Calculated properties

Calculations on CsCl-type RhAl with GGA-PBEsol yield a bulk modulus K of 209 GPa.

With r²SCAN, we obtain for α-quartz SiO2 (under 1.5 GPa) a calculated electronic band gap of 6.74 eV. When SiO2 (α-quartz, P3121) at ambient pressure is measured, the band gap is 8.9 eV.

With PBE+D3(BJ), we obtain for Ba2HgB2O6 (R-3m) (at 5 GPa) a calculated electronic band gap of 1.74 eV.

With PBE+U, we obtain for the silver vanadium aluminum oxide Ag4VAl3O8 (R-3m) a max. atomic spin moment ms of 1.880 μB.

With r²SCAN, we obtain for an atomically thin sheet of CrAsSe4 an E_vac − EF of 5.77 eV.

Calculations on the yttrium fluoride YF3 (Fm-3m) (fixed BiF3 cell) with DFT-LDA yield a calculated electronic band gap of 5.49 eV.

With GGA-PBEsol, we obtain for an atomically thin sheet of Sr2CuO2I2 an E_vac − EF of 6.08 eV.

With PET-MAD-S 1.6 (machine-learned potential), we obtain for SiTi (I-4m2) an atomic volume of 15.8 Å³/atom.

Calculations on α-Sn (Fd-3m) with RPBE (remark: without LO-TO splitting) yield an ω_max(Γ) of 171 cm-1. Experimentally, Sn (alpha-Sn, diamond structure, Fd-3m) has a highest zone-centre phonon of 197 cm⁻¹ (film, Raman spectroscopy).

Calculations on the calcium zinc oxide CaZn3O4 (Amm2) (+1% isotropic strain within the (010) plane) with r²SCAN yield a longest O bond length in the first coordination shell of 2.267 Å and a strain component in the direction normal to (010) of -1.120 %.

Calculations on anatase (TiO2) (+1.6% biaxial (100) strain at constant perpendicular cell length) with mBJ yield a me* of 0.90 m0. When unstrained TiO2 (anatase, I41/amd) is measured, the electron mass is 1 m_e (smallest effective mass, slightly oxygen-deficient).

Calculations on CdSiN2 (R3m) with GGA-PBEsol yield a lowest optical phonon frequency at Γ (imaginary shown as negative) of 116.5 cm-1.